Simulation summary

* CrGeF6 (P-1), cell parameters taken from CuGeF6: MACE-MPA-0 (machine-learned potential) (remark: without LO-TO splitting) highest phonon wavenumber at q = 0 (without LO–TO splitting) 605 cm⁻¹
* AuPbTeF (P4/nmm), at a pressure of 6 GPa: DFT-r2SCAN calculated smallest valence-to-conduction band gap at the same k-point 1.167 eV
* AgAl7 (C2/m), on the lattice of CuAl7: SCAN electronic DOS in a window of about ±0.2 eV centered on the Fermi energy 0.344 states/eV per atom
* LiBeAs (P63mc): BEEF-vdW heat of formation -0.43 eV per atom
* Ni2AuSn (Cmcm): rSCAN electronic DOS in a window of about ±0.2 eV centered on the Fermi energy 0.520 states/eV per atom
* KTaO3 (Pm-3m), started as Pm-3m: WC calculated smallest valence-to-conduction band gap at the same k-point 2.792 eV; vs experimental value: smallest direct gap = 4.15 eV (295 K, spectroscopic ellipsometry)
* ScMnFe2Co2 (Imm2): r2SCAN+rVV10 heat of formation -0.24 eV per atom
* Na3AgF3Br (Pm-3m): DFT-PBEsol VRH Poisson's ratio 0.305, longitudinal sound velocity vl (polycrystalline) 3.993 km/s, shear sound speed (polycrystalline) 2.114 km/s, ΘD (elastic) 273.7 K
* ordered Cd0.5Hg0.5S (Pmc21): DFT-HSE06 calculated energy gap 1.28 eV
* In3GaSeS3 (Pm), -3% biaxial strain parallel to (001): PET-OMat-S (machine-learned potential) lowest Γ-point phonon frequency excluding acoustic modes (imaginary reported as negative) 30.57 cm⁻¹
* NaSc2BiO6 (R3), at a pressure of 16 GPa: SevenNet-0 (machine-learned potential) cell volume per atom 11.8 A^3/atom
* Cd2Sn2PAs3 (C2): DFT-PBEsol calculated energy gap 0.00 eV
* ordered Mg0.75Cd0.25O (R-3m), cell parameters taken from Mg3ZnO4: M06-SX calculated energy gap 4.85 eV
* ordered Nb0.875Ta0.125 (I4/mmm): GFN1-xTB (tight binding) lowest Γ-point phonon frequency excluding acoustic modes (imaginary reported as negative) 93.72 cm⁻¹
* Pb4S2SeTe (P4mm), [100] axis strained uniaxially by +3%: DFT-HSE06 cell volume per atom 30.1 A^3/atom
* Cu3UO4 (I4/mmm): DFT-r2SCAN heat of formation -1.54 eV per atom